Within r2SCAN+rVV10, rhombohedral GdBiS3 in R3c, No. 161 is found to have a volume per atom of 26.6 Å³ per atom.

tetragonal Ti4Ag in I4/mmm, No. 139 (no spin) was studied in r2SCAN, where its modulus of rigidity (G) equals 42 GPa and its E-modulus equals 112 GPa.

monoclinic Ca2Hf3O8 in C2/m, No. 12 was studied in r2SCAN, where its magnetization M equals 0.00 μB per atom.

InSb in P4/mmm was studied in r2SCAN, where its volume per atom equals 29.1 Å³ per atom. As measured, InSb (F-43m) has a volume of 34.12 Å³/atom (diffraction).

Within r2SCAN+U+rVV10, tetragonal YAcNi2O5 in P4/mmm, No. 123 is found to have a theoretical minimum vertical gap between the valence and conduction bands of 1.97 eV.

hexagonal V2CoB6 in P6/mmm, No. 191 was studied in PBE, where its theoretical VBM–CBM gap equals 0.00 eV.

rhombohedral manganese(IV) oxide in R-3m, No. 166 was studied in r2SCAN, where its heat of formation equals -1.94 eV atom⁻¹. In the lab, MnO2 (pyrolusite, P42/mnm) shows a formation enthalpy of -520.3 kJ/mol (298 K).

Within r2SCAN, tetragonal Au3In2Sn4 in I-4m2, No. 119 is found to have a mass density of 9.68 g cm⁻³, a formation energy with respect to competing phases of 26 meV atom⁻¹, an atomization energy per atom of 3.26 eV atom⁻¹ and an electronic density of states at the Fermi level N(EF) of 0.31 per eV per atom.

Within r2SCAN+U, LiEu2N in P-3m1 is found to have an energy of the trivalent state relative to the divalent state of 0.50 eV per ion and a (V_divalent − V_trivalent)/V_divalent of 11.3 %.

cubic actinium phosphide in Fm-3m, No. 225 was studied in HSEsol, where its theoretical minimum vertical gap between the valence and conduction bands equals 0.57 eV and its mass density equals 7.03 g cm⁻³.

rhombohedral MgTiN2 in R-3m, No. 166 was studied in r2SCAN, where its heat of formation equals -1.58 eV atom⁻¹.

Within r2SCAN, orthorhombic VRh3Ge2 in Pmc21, No. 26 is found to have a volume per atom of 14.3 Å³ per atom.